First-principles data

crystal & space group & functional & volume [Å³/atom] & observed \\
\hline
CuZrTiS4 & Imma & r2SCAN & 19.0 & - \\
Heusler Ni2TiIn & - & revTPSS & 13.7 & - \\
antiperovskite Fe3PdN & - & r2SCAN & 11.4 & - \\
TiZn2 Laves phase & - & PBEsol & 14.4 & volume = 15.19 Å³/atom (diffraction) \\
ZnInGaO4 & R3m & r2SCAN & 11.6 & - \\
BaAgAs & P63/mmc & r2SCAN & 27.8 & volume = 27.32 Å³/atom (diffraction) \\
Sc2Se3 & Fddd & r2SCAN & 24.2 & - \\
Sc4TiN5 & C2/m & r2SCAN & 10.9 & - \\